Computed values

| Formula | Space group | System | Method | Remark | Result | measured |
|---|---|---|---|---|---|---|
| CuAu2InO6 | C2/c | 197Au Mössbauer spectrum | r2SCAN+rVV10 | - | Mössbauer quadrupole splitting of gold 2.07 mm/s; Au-site V_zz 18.8 ×10²¹ V/m²; asymmetry parameter of the electric field gradient at Au 0.48 | - |
| monoclinic Ni₂Co₃Ta₂ | C2/m | - | r2SCAN+SOC | - | m_orb(Ta) for M ∥ b 0.000 Bohr magnetons; orbital magnetic moment of tantalum with spins along [102] 0.005 Bohr magnetons; orbital magnetic moment of nickel with spins along [102] -0.006 Bohr magnetons | - |
| In2Te2Se | Cc | - | r2SCAN+rVV10 | - | single-axis rms displacement u_rms (In, 298 K) 0.135 Å; single-axis rms displacement u_rms (Te, 298 K) 0.128 Å; single-axis rms displacement u_rms (Se, 298 K) 0.157 Å | - |
| glassy Te₀.₅₃Ge₀.₄₇ | - | - | r2SCAN with HSE06's shift | a learned potential made the glass; this method failed a lab check: Tauc gap, between like materials | calculated optical band gap (Tauc) 0.389 eV | - |
| monoclinic Sn₃PtLa₃ | C2/m | - | r²SCAN | - | Pt-site V_zz 13.6 ×10²¹ V/m²; asymmetry parameter of the electric field gradient at Pt 0.45 | - |
| MoMnRh2 | I4/mmm | - | r2SCAN+SOC | - | MAE per unit volume 0.50 MJ/m³; magneto-crystalline anisotropy energy E_MCA 0.18 meV per magnetic atom | - |
| monoclinic hafnium pyroarsenate (HfAs₂O₇) | P2₁/c | arsenic-on-hafnium antisite, optimal growth conditions for forming the defect | r2SCAN with HSE06 band edges | - | formation energy (E_F = E_g/2) 1.33 eV | - |
| cubic Al₂Mg₃Si₃O₁₂ | Ia3̄d | absolute temperature 300 K | r²SCAN | - | frequency ω at which the normalized cumulative κ_L reaches 50% 78 1/cm; frequency ω at which the normalized cumulative κ_L reaches 90% 451 1/cm | - |
| monolayer WSe2 on Pb(111) | - | - | r2SCAN+rVV10 | - | vacuum-level shift ΔE_vac upon sheet adsorption 0.232 eV | - |
| rhombohedral Ba₃S₂ | R3̄m | - | r2SCAN+rVV10 | - | bulk resistivity times mean free path along the axis where the product is largest 155 ×10⁻¹⁶ Ω m² | - |
| monoclinic IrNi₃V | Cm | - | r2SCAN+SOC | - | orbital magnetic moment of vanadium with spins along [103] -0.015 Bohr magnetons; orbital magnetic moment of iridium with spins along [103] 0.043 Bohr magnetons; m_orb(V) for M ∥ b -0.006 Bohr magnetons; m_orb(Ir) for M ∥ b 0.043 Bohr magnetons | - |
| orthorhombic V₅TaS₂ | Immm | - | r²SCAN | - | stiffness matrix element C13 63.2 GPa | - |
| tetragonal ZnFe₂Sc₃ | P4/mmm | - | r²SCAN | - | Curie temperature (Tc) 788 K | - |
| rhombohedral HgCaLi₂Cl₆ | R3 | - | r²SCAN | - | unsigned quadrupole coupling constant (QCC) of Hg 60.2 MHz; highest-frequency Hg NQR line 30.1 MHz | - |
| NbAs (001)/TiAl (101) interface | - | - | r2SCAN+rVV10 | the work of separation and contact potential missed their lab checks | ideal work of separation (W_sep) 2.47 J m⁻²; ΔΦ (NbAs relative to TiAl) 0.04 eV | - |
| hexagonal RuCo₃ | P6̄m2 | - | r²SCAN | - | single-axis rms displacement u_rms (Co, 298 K) 0.071 Å; single-axis rms displacement u_rms (Ru, 298 K) 0.057 Å | - |
| tetragonal Pt₆MnSb | P4/mmm | - | r2SCAN+SOC | - | MAE per unit volume 3.27 MJ/m³; magneto-crystalline anisotropy energy E_MCA 2.6 meV per magnetic atom | - |
| cubic cesium hexafluoronickelate(IV) (Cs₂NiF₆) | Fm3̄m | holes | HSE06+SOC | The holes are so heavy that they may hop rather than move in bands, which the calculation assumes | Seebeck coefficient (1e+18 cm⁻³ doping, 900 K) 902 uV/K; Seebeck coefficient (1e+19 cm⁻³ doping, 900 K) 704 uV/K; Seebeck coefficient (1e+20 cm⁻³ doping, 900 K) 506 uV/K; Seebeck coefficient (1e+21 cm⁻³ doping, 900 K) 310 uV/K | - |
| tetragonal Cu₂LuGdO₂S₂ | P4mm | - | r2SCAN+SOC | - | MAE per unit volume 0.14 MJ/m³; magneto-crystalline anisotropy energy E_MCA 0.11 meV per magnetic atom | - |
| orthorhombic IrNi₅Ti₂ | Pbam | - | r²SCAN | - | unsigned quadrupole coupling constant (QCC) of Ir 309 MHz; highest-frequency Ir NQR line 157 MHz | - |
| triclinic Ba₂C₄O₄N₄ | P1̄ | absolute temperature 300 K | r²SCAN | - | frequency ω at which the normalized cumulative κ_L reaches 90% 112 1/cm | - |
| AuCu3-type Pt₃Tm | - | - | PBE0 | - | E_form -1.2 eV per atom | formation enthalpy = -364.4 kJ/mol (powder, direct synthesis calorimetry) |
| rhombohedral Au₂MgSr | R3̄m | - | r²SCAN | - | Au-site V_zz 18.3 ×10²¹ V/m²; asymmetry parameter of the electric field gradient at Au 0.00; unsigned quadrupole coupling constant (QCC) of Au 241 MHz; highest-frequency Au NQR line 121 MHz | - |
| monoclinic Au₂Rb₂Se₃ | C2/c | Mössbauer signal from 197Au nuclei | r2SCAN+rVV10 | - | Mössbauer quadrupole splitting of gold -5.36 mm/s; Au-site V_zz -50.5 ×10²¹ V/m²; asymmetry parameter of the electric field gradient at Au 0.07 | - |
| β-NaFeO2-type magnesium tin nitride | - | - | r²SCAN | - | m_pol (holes) 1.7 mₑ | - |
| tetragonal Sr₄GeP | P4/mmm | - | r²SCAN | - | Sr-site V_zz -1.65 ×10²¹ V/m²; asymmetry parameter of the electric field gradient at Sr 0.62; unsigned quadrupole coupling constant (QCC) of Sr 12.2 MHz; highest-frequency Sr NQR line 1.97 MHz; Ge-site V_zz 0.15 ×10²¹ V/m²; asymmetry parameter of the electric field gradient at Ge 0.00 | - |
| orthorhombic bismuth tungstate (Bi₂WO₆) | Pca2₁ | chlorine-on-oxygen substitution, 4a site (0.07, 0.14, 0.61), most favorable growth conditions for the defect | r2SCAN with HSE06 band edges | - | formation energy (E_F = E_g/2) 0.52 eV | - |
| Mg2NF | I41/amd | V on Mg's site | DD-RSH-CAM | - | charge-state transition level (0/1-) under the CBM 0.31 eV | - |
| full-Heusler SnNbNi₂ | - | - | MS2 | - | a 6.126 Å | a = 6.16 Å (experimental value quoted from Boff 1996) |
| tetragonal Au₄Ag₄Mg | I4/mmm | Mössbauer signal from 197Au nuclei | r²SCAN | - | Mössbauer quadrupole splitting of gold 0.47 mm/s; Au-site V_zz 4.24 ×10²¹ V/m²; asymmetry parameter of the electric field gradient at Au 0.54 | - |
| hexagonal Pd₅Ni | P6̄2m | - | r2SCAN+SOC | - | MAE per unit volume -0.99 MJ/m³; magneto-crystalline anisotropy energy E_MCA -0.54 meV per magnetic atom | - |
| monoclinic Au₂CoLa₆N | P2₁/c | - | r²SCAN | - | unsigned quadrupole coupling constant (QCC) of Au 185 MHz; highest-frequency Au NQR line 103 MHz | - |